Simulation summary

At the MACE-MPA-0 (machine-learned potential) level, Sr2CaTa3O9 (P4/mmm) shows a volume per atom of 13.3 Å³/atom.
According to PET-OMAD-S (machine-learned potential), NaLaHfSnO6 (I-4) has a volume per atom of 13.1 Å³/atom.
According to DFT (PBE), Co3Ir2Si10 (#166) (biaxially strained by -2.4% in the (010) plane) has an electronic DOS in a window of about ±0.4 eV centered on the Fermi energy of 0.329 states/eV per atom.
At the DFT (PBEsol) level, ordered HgS0.5Te0.5 (#156) (biaxially strained by +1% in the (0001) plane) (remark: without LO-TO splitting) shows a maximum zone-center phonon frequency (no LO-TO splitting) of 233 cm⁻¹.
According to DFT (PBE), RhPtCu6 (#187) (biaxially strained by +2% in the (10-10) plane) has a c of 4.359 Å, a theoretical density of 10.78 g cm⁻³, a mean NN distance of 2.592 Å, a shortest Cu–X distance (X in the first shell) of 2.587 Å, a longest Cu bond length in the first coordination shell of 2.797 Å and a lattice strain Δd/d0 of the (10-10) planes of -2.455 %.
At the SevenNet-l3i5 (machine-learned potential) level, ordered Si0.5Sn0.5 (#51) shows a volume per atom of 27.3 Å³/atom.
According to DFT (PBE), Hf3P2S3 (#189) (biaxially strained by -3% in the (0001) plane) has a volume per atom of 18.6 Å³/atom.
At the GW (G0W0@PBEsol) level, Sr2TlAsI2 (#187) (biaxially strained by +1.5% in the (0001) plane) shows a computed band gap of 1.01 eV.
At the PET-OMat-S+D3(BJ) (machine-learned potential) level, Mg2AsCl (R3m) shows a heat of formation of -0.87 eV/atom.
At the DFT (PBE) level, Ga2Al2PN3 (Pmm2) shows a heat of formation of -0.66 eV/atom.
According to DFT (PBE), GeSi5 (P3m1) has an electron band mass of 0.27 m_e.
According to DFT (PBE), LiGaS2 (#164) has a volume per atom of 16.8 Å³/atom. As measured, LiGaS2 (Pna21) has a volume of 20.01 Å³/atom (diffraction).